First-principles data

Compound	Space group	Case	lab value	Functional	Remark	Result
rock-salt YSe	Fm-3m	-	-	r2SCAN meta-GGA	-	N(E) within ~0.2 eV of EF 0.492 states/eV per atom; mean Fermi speed 8.566 10⁵ m/s
V5Se2	I4/mmm	-	-	rVV10	-	ΔHf -0.33 eV per atom
FeAu	P4/mmm	-	-	r2SCAN meta-GGA	-	V/N 15.0 A^3/atom
SrNiAl2	Cmcm	-	-	r2SCAN meta-GGA	-	ΔHf -0.45 eV per atom
1T-SnSe2	P-3m1	+1.5% biaxial strain in the (10-10) plane	SnSe2 (P-3m1): electron mass 0.4 m_e (single crystal, effective mass, n-type, uncertainty 0.2)	N12-SX	-	electron band mass 0.39 m_e
IrB2	Pmmn	at 10 GPa	-	r2SCAN meta-GGA	-	V/N 9.3 A^3/atom
AgAlS2O8	C2/m	-	-	MACE-MPA-0 (machine-learned potential)	-	V/N 13.4 A^3/atom
TiNb3CN3	P3m1	(0001)-plane biaxial strain: +0.8%	-	PET-OMAD-S (machine-learned potential)	-	V/N 10.6 A^3/atom
BaAg2GeS3Se	P2_1	-	-	HSE06 hybrid DFT	-	average distance from the Ba site to its 8 nearest neighbors 3.352 Å
LuCuO3	R-3c	-	-	HSE06 hybrid DFT	doubtful: it includes the strain energy of another functional's geometry	ΔHf -1.83 eV per atom
InGa2AlAs4	Pm	-	-	PET-OMat-S (machine-learned potential)	-	V/N 25.2 A^3/atom
TiNbMo5	Fmm2	uniaxially strained by +1% along [010]	-	r2SCAN meta-GGA	-	N(E) within ~0.2 eV of EF 0.794 states/eV per atom; strain energy per atom 1.085 meV/atom; uniaxial normal stress (compression negative) 2.364 GPa
Al2NP	R3m	(10-10) biaxial strain, ε∥ = +1.6%, ε⊥ = 0	-	r2SCAN+D3(BJ)	-	strain energy per atom 7.335 meV/atom; average in-plane stress (tensile positive) 4.924 GPa
YSeO3F	P-1	-	-	SevenNet-l3i5+D3(BJ) (machine-learned potential)	-	Hill-averaged shear modulus GH 18.44 GPa; polycrystalline Young's modulus (Hill) 48.47 GPa; isotropic Poisson ratio (VRH) 0.314; longitudinal sound velocity vl (polycrystalline) 4.190 km/s; shear sound speed (polycrystalline) 2.180 km/s; elastic-constant Debye temperature TD 283.8 K
CaIn2S4	I422	-	CaIn2S4 (Fd-3m): volume 22.33 Å³/atom (diffraction)	MS2	-	V/N 24.4 A^3/atom
GaAlS3	Cmc2_1	(010)-plane biaxial strain: -2.25%	-	r2SCAN+D3(BJ)	-	V/N 18.8 A^3/atom
KSbSeTe	R3m	-	-	DFT (PBEsol)	-	harmonic mean of the directional hole effective masses 1.103 m_e
FeMg2Al3Ga3	P-62m	-	-	r2SCAN meta-GGA	-	ΔHf 0.07 eV per atom
antiperovskite Lu3AlC	Pm-3m	-	-	r2SCAN meta-GGA	-	softest optical mode frequency at q = 0 (negative if unstable) 91.22 1/cm
Ta3ReS6Se2	Imm2	(010)-plane biaxial strain: -1.5%	-	rVV10	-	N(E) within ~0.4 eV of EF 0.363 states/eV per atom; strain energy per atom 6.632 meV/atom; average in-plane stress (tensile positive) -3.558 GPa
HfAs2	Pnma	-	-	OFR2	-	N(E) within ~0.4 eV of EF 0.140 states/eV per atom
Nb3CrAl2B2	P3m1	-	-	RPA@r2SCAN	doubtful: it includes the strain energy of another functional's geometry	ΔHf -0.36 eV per atom
CrAl12	Im-3	-	-	DFT (PBEsol)	-	compression modulus 94 GPa
C40 NbSi2	-	-	-	r2SCAN+rVV10	-	N(E) within ~0.2 eV of EF 0.351 states/eV per atom; structural energy difference relative to the P6422 form 0.00 meV/atom
VCuGa2	P4/mmm	-	-	r2SCAN meta-GGA	-	V/N 13.4 A^3/atom
ordered Ba0.5Sr0.5Cd	R3m	-	-	SOGGA	-	V/N 39.6 A^3/atom
body-centered cubic V	-	uniaxially strained by +2.25% along [111]	-	MACE-MPA-0 (machine-learned potential)	-	strain energy per atom 0.484 meV/atom; uniaxial normal stress (compression negative) 0.591 GPa
Pd8Sn2Bi	C2/m	-	-	HSE06 hybrid DFT	-	N(E) within ~0.4 eV of EF 0.340 states/eV per atom
TaNbS4	P-3m1	-2% biaxial strain in the (0001) plane	-	r2SCAN+D3(BJ)	-	a 3.259 Å; lattice constant c 24.18 Å; volumetric mass density 6.005 g/cm³; average nearest-neighbor distance 2.452 Å; shortest Ta–X distance (X in the first shell) 2.450 Å; d_max from Ta to its first coordination shell 2.451 Å
Cr4N	Pm-3m	-	-	DFT (PBEsol)	-	isotropic Poisson ratio (VRH) 0.325; longitudinal sound velocity vl (polycrystalline) 8.006 km/s; shear sound speed (polycrystalline) 4.077 km/s; elastic-constant Debye temperature TD 623.3 K
Cd2LaInSi	I4mm	-	-	HSE06 hybrid DFT	-	N(E) within ~0.2 eV of EF 0.421 states/eV per atom
ordered Ta1.5Nb0.5O5	Cm	(001)-plane biaxial strain: +1.6%	-	DFT-LDA	-	calculated Eg (direct) 1.756 eV